Simulation summary

| compound | symmetry | system | functional | remark | result | measured |
|---|---|---|---|---|---|---|
| Ba2MgMoO6 | Fm-3m | - | GGA-PBEsol | without LO-TO splitting | top zone-centre optical mode 776 cm⁻¹ | highest zone-centre phonon 779 cm⁻¹ (powder, Raman) |
| MgCd3SeTe3 | Pm, No. 6 | - | GGA-PBEsol | - | aggregate shear-wave velocity VS 1.612 km s⁻¹; Debye temperature from elastic wave velocities 169.4 K | - |
| MgScCu2 | P6_3/mmc, No. 194 | - | PET-OMat-S (machine-learned potential) | - | V/N 16.8 Å³ per atom | - |
| NaCl2 | C2/m, No. 12 | - | HISS | doubtful: it relaxed to a cell whose proportions differ from the given one's by over 8% | calculated band-gap energy 5.34 eV | - |
| ordered Zr2Ge0.5Si0.5 | I422, No. 97 | - | r2SCAN+D3(BJ)-ATM | - | formation enthalpy -0.85 eV atom⁻¹ | - |
| GeTiO4 | Cc, No. 9 | (100) in-plane biaxial strain of -1% | r²SCAN | - | lowest zone-centre optic mode frequency (negative when imaginary) 23.48 cm⁻¹ | - |
| GaAsSiS | P3m1 | - | HSE06+D3(BJ) | - | calculated min. direct gap 2.043 eV; hole effective mass (harmonic mean over directions) 0.318 mₑ | - |
| V5Au | Cmmm, No. 65 | - | PET-MAD-S 1.6 (machine-learned potential) | - | formation enthalpy -0.03 eV atom⁻¹ | - |
| SrZnO2 | R-3m, No. 166 | (0001) in-plane biaxial strain of -1.2% | HSE06 | - | calculated band-gap energy 3.82 eV | SrZnO2 (Pnma): band gap 3.95 eV (nanostructure, optical absorption edge) |
| Sr2HfO4 | Pbam, No. 55 | - | r²SCAN | - | lowest zone-centre optic mode frequency (negative when imaginary) 59.57 cm⁻¹; κl,avg (300 K) 7.094 W m-1 K-1; Tr(κL)/3 at 300 K with zero isotopic mass variance 7.114 W m-1 K-1 | - |
| Co2HfSi2 | I4/mmm, No. 139 | (100) in-plane biaxial strain of +0.75% | r²SCAN | - | V/N 13.2 Å³ per atom | - |
| Ba2As | I4/mmm, No. 139 | (100) in-plane biaxial strain of +3% | HSE06 | - | electronic DOS in a window of about ±0.2 eV centered on the Fermi energy 0.347 states/eV per atom; strain energy 14.90 meV per atom; average in-plane stress (tensile positive) 2.011 GPa | - |